When NiAs-type NbS (space group P63/mmc) (+1% uniaxial strain along [1-100]) is calculated with r²SCAN, the length of lattice vector a is 3.319 Å, the c lattice constant is 6.614 Å, the theoretical density is 6.624 g/cm3, the mean nearest-neighbour distance is 2.525 Å, the d_min(S–first shell) is 2.525 Å and the longest S bond length in the first coordination shell is 2.528 Å. Experimentally, unstrained NbS (NiAs type, P63/mmc) has a = 3.33, c = 6.39 Å.

We ran r²SCAN on Ti3ZnN (space group P63/mmc) and found that its length of lattice vector a is 5.682 Å, its c lattice constant is 4.878 Å, its theoretical density is 5.429 g/cm3 and its mean nearest-neighbour distance is 2.209 Å.

We ran r²SCAN on Ga6P3As2Sb (space group Pmm2) and found that its length of lattice vector a is 3.985 Å, its b-axis length is 3.985 Å, its c lattice constant is 16.91 Å, its theoretical density is 4.842 g/cm3 and its mean nearest-neighbour distance is 2.422 Å.

We ran r2SCAN+D3(BJ) on black arsenic and found that its length of lattice vector a is 3.647 Å, its b-axis length is 11.09 Å, its c lattice constant is 4.625 Å, its theoretical density is 5.319 g/cm3, its mean nearest-neighbour distance is 2.469 Å and its mean As–neighbor distance (3 nearest neighbors) is 2.470 Å. When it is measured, a = 3.64, b = 11.09, c = 4.46 Å (orthorhombic black-phosphorus type, X-ray diffraction, on the paper's own axes) and the density is 5.577 g/cm³ (arsenolamprite (orthorhombic, black phosphorus type), calculated from X-ray cell, natural mineral).

When tetragonal Mg2ScSn (space group P4/mmm, no. 123) (at a pressure of 4 GPa) is calculated with r²SCAN, the length of lattice vector a is 4.279 Å, the c lattice constant is 4.465 Å, the theoretical density is 4.311 g/cm3, the mean nearest-neighbour distance is 3.026 Å, the d_min(Mg–first shell) is 3.026 Å and the longest Mg bond length in the first coordination shell is 3.092 Å.

We ran r²SCAN on tetragonal NbWGe2Si2 (space group P4mm, no. 99) and found that its length of lattice vector a is 3.292 Å, its c lattice constant is 8.197 Å, its theoretical density is 8.938 g/cm3 and its mean nearest-neighbour distance is 2.643 Å.

When L12 TiRh3 (uniaxial strain ε = -1.5% along [111]) is calculated with r²SCAN, the length of lattice vector a is 3.810 Å, the theoretical density is 10.71 g/cm3, the mean nearest-neighbour distance is 2.678 Å, the d_min(Ti–first shell) is 2.678 Å, the longest Ti bond length in the first coordination shell is 2.710 Å and the mean lateral strain ε_lat is 0.330 %. Experimentally, unstrained TiRh3 (AuCu3 type, Pm-3m) has a = 3.845 Å. Experimentally, unstrained TiRh3 (Pm-3m) has a density of 10.51 g/cm³.

We ran HSE on tetragonal Cu2AlBSe4 (space group I-4, no. 82) and found that its length of lattice vector a is 5.465 Å, its c lattice constant is 10.39 Å, its theoretical density is 5.143 g/cm3, its mean nearest-neighbour distance is 2.207 Å, its d_min(Al–first shell) is 2.399 Å and its longest Al bond length in the first coordination shell is 2.399 Å.

We ran r2SCAN+D3(BJ) on orthorhombic carborundum (space group Cmmm, no. 65) (at a pressure of 9 GPa) and found that its length of lattice vector a is 3.593 Å, its b-axis length is 9.562 Å, its c lattice constant is 3.094 Å, its theoretical density is 2.505 g/cm3, its mean nearest-neighbour distance is 1.601 Å and its d_min(C–first shell) is 1.363 Å. In experiments on SiC (phase not stated) at ambient pressure, the density is 3.21 g/cm³ (platelets).

When monoclinic Mg6SSe2Te3 (space group Pm, no. 6) ((100) biaxial strain, ε = -2.4%) is calculated with r²SCAN, the length of lattice vector a is 7.717 Å, the b-axis length is 4.253 Å, the c lattice constant is 10.38 Å, the theoretical density is 3.504 g/cm3, the mean nearest-neighbour distance is 2.577 Å and the d_min(S–first shell) is 2.457 Å.

When orthorhombic ScGa2AlN4 (space group Cmmm, no. 65) ((010) biaxial strain, ε = +1%) is calculated with r²SCAN, the length of lattice vector a is 6.089 Å, the b-axis length is 8.401 Å, the c lattice constant is 3.052 Å, the theoretical density is 5.689 g/cm3, the mean nearest-neighbour distance is 2.075 Å and the d_min(Ga–first shell) is 2.102 Å.

When orthorhombic Mn6GaSn2Si3 (space group Cmmm, no. 65) (at a pressure of 8 GPa) is calculated with GGA-PBEsol, the length of lattice vector a is 3.984 Å, the b-axis length is 11.92 Å, the c lattice constant is 6.122 Å, the theoretical density is 8.235 g/cm3, the mean nearest-neighbour distance is 2.424 Å and the d_min(Mn–first shell) is 2.353 Å.

When orthorhombic In4GaAsSb4 (space group Imm2, no. 44) ((001) biaxial strain, ε = +2.4%) is calculated with r²SCAN, the length of lattice vector a is 4.624 Å, the b-axis length is 4.624 Å, the c lattice constant is 31.11 Å, the theoretical density is 5.447 g/cm3, the mean nearest-neighbour distance is 2.764 Å and the d_min(Sb–first shell) is 2.720 Å.

We ran r²SCAN on orthorhombic HfZr2CN2 (space group Immm, no. 71) and found that its length of lattice vector a is 3.257 Å, its b-axis length is 4.601 Å, its c lattice constant is 9.800 Å, its theoretical density is 9.067 g/cm3 and its mean nearest-neighbour distance is 2.279 Å.

When triclinic HfScAu8Zn2 (space group P-1, no. 2) (at a pressure of 3 GPa) is calculated with r²SCAN, the length of lattice vector a is 4.975 Å, the b-axis length is 6.935 Å, the c lattice constant is 7.072 Å, the theoretical density is 15.62 g/cm3, the mean nearest-neighbour distance is 2.754 Å and the d_min(Zn–first shell) is 2.679 Å.

We ran r²SCAN on rhombohedral KNaO6At2 (space group R3, no. 146) and found that its length of lattice vector a is 5.993 Å, its c lattice constant is 15.54 Å, its theoretical density is 5.958 g/cm3 and its mean nearest-neighbour distance is 2.089 Å.